First-principles data

CsCaVF6 (Imma, orthorhombic) by r²SCAN → magnetic moment per atom 0.00 μ_B/atom
V2W2SSe7 (P3m1) by GGA-PBE (remark: doubtful: it includes the strain energy of another functional's geometry) → E_f -0.65 eV per atom
InI (Pm-3m, cubic) by r²SCAN → hole conductivity effective mass (directional harmonic mean) 0.278 m0, G_VRH 6.97 GPa, Hill-averaged Young's modulus 18.71 GPa, single-crystal elastic constant C11 34.38 GPa, single-crystal elastic constant C12 12.39 GPa
KYSi2O6 (I-42m) by MACE-MPA-0+D3(BJ) (machine-learned potential) → lowest Γ-point phonon frequency excluding acoustic modes (imaginary reported as negative) 32.19 1/cm
BP (P63/mmc, hexagonal) by r2SCAN+rVV10 → E_f -0.08 eV per atom; vs observed: BP (F-43m): formation enthalpy = -115 kJ/mol (give or take 0.024, from β-rhombohedral boron and white phosphorus, at 298 K, by fluorine combustion calorimetry)
HfNi4As2 (P42/mnm, tetragonal) by GGA-PBE → E_f -0.49 eV per atom
Lu4AlNbO10 (Cc, monoclinic), -3.6% biaxial strain in the (100) plane by GGA-PBE → cell volume per atom 13.8 Å³ per atom
GeBi2Te4, sheet, +1.6% uniaxial strain in its plane, at right angles to a shortest lattice vector by GGA-PBE → me* 0.11 m0
Mg2CdZn3O6 (P3m1, trigonal) by GGA-PBE (remark: doubtful) → mean clamped-ion dielectric constant 4.861
SnSi5C6 (Cm, monoclinic), +2.4% biaxial strain in the (001) plane by GFN1-xTB (tight binding) → hole conductivity effective mass (directional harmonic mean) 0.961 m0, E_strain 14.02 meV atom⁻¹, average in-plane stress (tensile positive) 7.973 GPa
In2AlP3 (I-4m2) by PET-OMat-S (machine-learned potential) → K0 66 GPa
Sc6HgAlC2 (P4/mmm, tetragonal) by GGA-PBEsol → density of electronic states g(E) within roughly 0.2 eV on either side of the Fermi level 0.736 states/eV per atom
YAl3In2N6 (P3m1) by PET-MAD-S 1.6 (machine-learned potential) → G_VRH 124.9 GPa, Hill-averaged Young's modulus 313.0 GPa, single-crystal elastic constant C11 396.8 GPa, single-crystal elastic constant C12 152.4 GPa, single-crystal elastic constant C13 80.80 GPa, single-crystal elastic constant C33 476.5 GPa
InAlPSb (R3m, rhombohedral), +2% uniaxial strain along [11-20], other dimensions held by GGA-PBE → lowest Γ-point phonon frequency excluding acoustic modes (imaginary reported as negative) 52.23 1/cm
Mo6C5 (C2/m) by DFT-LDA → density of electronic states g(E) within roughly 0.4 eV on either side of the Fermi level 0.601 states/eV per atom
MgSnO2 (Imma) by PBE+D3(BJ) → cell volume per atom 16.4 Å³ per atom
Zn4SSe3 (Pmm2, orthorhombic), at 6 GPa by rev-vdW-DF2 → distance from Se to its farthest first-shell neighbor 2.566 Å, dilatation ΔV/V -11.69 %
HfWTe8 (P422) by GGA-PBE → lattice constant a 6.582 Å, lattice parameter c 7.011 Å, D_calc 7.561 g/cc, mean NN distance 2.865 Å
GaBN2 (P-6m2, hexagonal) by HSE → calculated band-gap energy 2.67 eV
Cr2MoO9 (Cmmm, orthorhombic), on the lattice of W2MoO9 by GGA-PBEsol → mean NN distance 1.868 Å, average distance from the Cr site to its 6 nearest neighbors 1.876 Å
Al4P2AsSb (Pmm2, orthorhombic), +3% uniaxial strain along [001] by GFN1-xTB (tight binding) (remark: without LO-TO splitting) → highest-frequency Γ mode without LO–TO splitting 403 1/cm
SnO, sheet, +2.4% uniaxial strain in its plane, at right angles to a shortest lattice vector by GGA-PBEsol → electron affinity χ 2.53 eV
Ge2ZrTiO6 (P4/mmm), at 8 GPa by DFT-LDA → cell volume per atom 11.8 Å³ per atom
NiAsTe (Immm) by GGA-PBEsol → density of electronic states g(E) within roughly 0.2 eV on either side of the Fermi level 0.588 states/eV per atom